r²SCAN run on RbKPtTe2 (Imm2), (100) surface, 8.0 Å film finished: surface formation energy = 0.7 J m⁻²
WC run on (001)-oriented WPt₂ surface (Cmcm, no. 63), 6.8 Å film finished: E_vac − E_F = 5.4 eV
r²SCAN run on SrNi₂Zn₃ (P6/mmm, no. 191), substitutional Pd on the Ni site, 1 in 12 finished: length of lattice vector a = 5.430 Å, unit cell dimension c = 3.889 Å, average nearest-neighbor distance at the 6-coordinate dopant site = 2.566 Å, volumetric strain based on volume per atom = 1.092 %
r²SCAN run on HfCu₂Ni (Pmn2₁, no. 31) finished: atomic volume = 13 Å³ per atom
GGA-PBEsol run on CaLaGaSi (Amm2), neutral Ca vacancy, 28-atom cell finished: DOS near E_F (about ±0.4 eV) = 0.591 states/eV per atom
GGA-PBEsol run on Fe₂P₂O₇ (iron(II) pyrophosphate) (P2₁/c, no. 14) finished: enthalpy of formation = -1.8 eV per atom
GGA-PBEsol run on Ac₂VAlO₆ (Fm3̄m, no. 225) finished: DOS near E_F (about ±0.4 eV) = 0.332 states/eV per atom, spin polarization near E_F = 99.99 %, largest local magnetic moment (spin contribution) = 1.513 μB
HSE06 run on Lu₃NbO₇ (Cmcm, no. 63) finished: calculated bandgap = 4.4 eV [observed: Lu3NbO7 (alloy, Fm-3m): band gap = 3.8 eV (absorption edge in optical transmission)]
WC run on β-Y2Si2O7 (C2/m) finished: calculated largest energy gap near the Fermi level = 4.830 eV, calculated gap between the highest occupied and lowest unoccupied levels = 4.830 eV
r2SCAN+rVV10 run on GeSiS₃ (P2₁/c, no. 14), free-standing 2D crystal, 2 layers finished: energy of cleavage = 0.3 J m⁻²
r²SCAN run on Sc₂SbAsO₆ (Pm, no. 6) finished: effective mass of electrons = 0.80 m0
GGA-PBEsol run on (110)-oriented Nb₄Mo surface (I4/m, no. 87), 10.3 Å film finished: DOS near E_F (about ±0.2 eV) = 1.060 states/eV per atom